Calculated properties

| formula | symmetry | case | theory | remark | result | measured |
|---|---|---|---|---|---|---|
| wurtzite MgTe | P63mc | - | PBEsol | - | calculated smallest direct gap 2.396 eV | band gap 3.49 eV (β, wurtzite, direct) |
| NaCoNbO4 | P4322, #95 | - | PBE+U | - | formation energy -2.3 eV/atom | - |
| Co10Pd5Ni | Pm, #6 | [001] axis strained uniaxially by +2% | PBEsol | - | volume 12 Å³/atom | - |
| MoS2 | - | isolated sheet | HSE06 | - | calculated smallest direct gap 2.365 eV | - |
| Ge3Si13 | Cm, #8 | -0.8% (001) biaxial strain | HSE06@PBE | - | calculated smallest direct gap 1.536 eV | - |
| InSb3SeTe5 | Cm, #8 | - | MACE-MPA-0+D3(BJ) (machine-learned potential) | without LO-TO splitting | highest zone-center phonon frequency 172 cm-1 | - |
| Ge3Si3N8 | R3, #146 | [0001] axis strained uniaxially by -3.6% | PBEsol | - | uniaxial stress, positive in tension -15.99 GPa | - |
| PbFI | - | isolated sheet, -0.75% equibiaxial in-plane strain | PBE | - | ionization energy 6.5 eV | - |
| WMo | Cmmm, #65 | - | PBEsol | - | volume 16 Å³/atom | - |
| cubic HfO2 | - | - | PET-OMat-S (machine-learned potential) | - | energy relative to the Pca21 structure 59.75 meV/atom | - |
| Si5Ge2Sn3 | Cm, #8 | +3% (001) biaxial strain | PBEsol | - | energy relative to the unstrained cell 15.53 meV/atom; mean in-plane stress, positive in tension 3.347 GPa | - |
| Ti2I3Br3 | Pm, #6 | - | PBE+D3(BJ) | - | net magnetic moment 0.0 μB/atom | - |
| Al2SeS | P-6m2, #187 | - | PBE+D3(BJ) | without LO-TO splitting | highest zone-center phonon frequency 483 cm-1 | - |
| TaP | P-62m, #189 | - | PET-OMat-S (machine-learned potential) | - | bulk modulus 161 GPa | TaP (I41md): bulk modulus 225 GPa (synchrotron XRD in a diamond anvil cell) |
| InB3N2P2 | Imm2, #44 | - | GFN1-xTB (tight binding) | doubtful: it relaxed to a cell whose proportions differ from the given one's by over 8% | volume 13 Å³/atom | - |
| Li2BiAsF12 | P-1, #2 | -0.8% (001) biaxial strain | B3LYP | - | calculated smallest direct gap 5.062 eV | - |